Simulation summary

1. stishovite (SiO2) in P42/mnm, #136: DFT (LDA) length of lattice vector a 4.171 angstrom, lattice parameter c 2.677 angstrom, mass per unit volume 4.283 g cm⁻³, mean nearest-neighbour distance 1.763 angstrom [expt.: a = 4.179, c = 2.665 Å (stishovite, 298 K, X-ray diffraction), density 4.29 g/cm³ (stishovite, quenched, zero pressure)]
2. PbSi3 in C2/m, #12, on the lattice of SnSi3: BLYP computed bandgap 0.0 eV
3. VO2(B): DFT-PBE length of lattice vector a 12.02 angstrom, lattice constant b 3.724 angstrom, lattice parameter c 6.425 angstrom, mass per unit volume 4.004 g cm⁻³, mean nearest-neighbour distance 1.815 angstrom, angle β between the conventional lattice vectors a and c 106.9 ° [expt.: a = 12.03, b = 3.69, c = 6.42 Å (powder, on the paper's own axes), density 4.05 g/cm³ (VO2(B))]
4. B1 NaCl, -1.5% uniaxial strain along [111]: DFT-PBEsol total (electronic + ionic) dielectric constant 6 [expt.: unstrained NaCl (rocksalt, Fm-3m): static permittivity 5.9 (at 1 kHz)]
5. GaInSSe in P-6m2, #187, -1% uniaxial strain along [1-100]: PBE+D3(BJ) length of lattice vector a 3.780 angstrom, lattice parameter c 16.15 angstrom, mass per unit volume 4.881 g cm⁻³, mean nearest-neighbour distance 2.502 angstrom, minimum distance from In to its nearest neighbors 2.608 angstrom, maximum first-shell bond length around indium 2.777 angstrom
6. Ti2SrPbO6 in Pmm2, #25: DFT-PBE bulk modulus 59 GPa
7. PbHgBaSe3 in P-6, #174, at 8 GPa: DFT-PBE mass per unit volume 7.581 g cm⁻³, mean nearest-neighbour distance 2.814 angstrom, minimum distance from Se to its nearest neighbors 2.743 angstrom, maximum first-shell bond length around selenium 2.743 angstrom, relative change in volume ΔV/V0 -32.91 %
8. Ru2GeSi in P21/m: PET-OMat-S (machine-learned potential) lowest zone-center optical phonon frequency (negative if imaginary) 111.1 cm-1